DFT results

Compound  Symmetry  System  Theory  Remark  Result  experimental value
SrBi2O6  P-31m, no. 162  -  DFT (PBEsol)  doubtful: two programs disagree under PBEsol  extinction coefficient at 589 nm 0.260  -
NaAlSSe  R3m, no. 160  -  DFT (r2SCAN)  -  volume 19.3 Å³/atom  -
MgAg2SiTe4  I-42m, no. 121  -1.5% uniaxial deformation along [110]  DFT (r2SCAN)  -  volume 31.1 Å³/atom  -
C6HF2N3O6  C2, no. 5  -  r²SCAN+rVV10  -  formation energy -0.28 eV/atom  -
InGaAlTe4  P-4, no. 81  P-4 chemical order, 67% hetero-pairs  MACE-MPA-0 (machine-learned potential)  doubtful  volume 33.8 Å³/atom  -
Br3F  Cmc21, no. 36  2 GPa  optPBE-vdW  -  volume 25.3 Å³/atom  -
CaCd5As4  P-3m1, no. 164  -  PET-MAD-S 1.6 (machine-learned potential)  -  formation energy -0.43 eV/atom  -
NiAu2CuSn4  C2/m, no. 12  -  AM05  doubtful: it includes the strain energy of another functional's geometry  formation energy -0.22 eV/atom  -
CO2  P42/mnm  -  HISS  doubtful  hole mass (harmonic mean over directions) 2.772 m_e  -
HfPd2In  P4/mmm, no. 123  -  DFT (r2SCAN)  -  elastic Debye temperature 230.4 K  HfPd2In (Heusler, Fm-3m): Debye temperature 243 K (ceramic, calorimetric, specific heat)
Ta6W5Nb  Immm, no. 71  biaxially strained by -1.5% in the (001) plane  hybrid DFT (HSE06)  -  density of states within about 0.4 eV of the Fermi level 0.716 states/eV per atom; mean in-plane stress, positive in tension -5.008 GPa  -
α-KrF2  I4/mmm  -  DD-RSH-CAM  -  calculated smallest direct gap 8.420 eV  -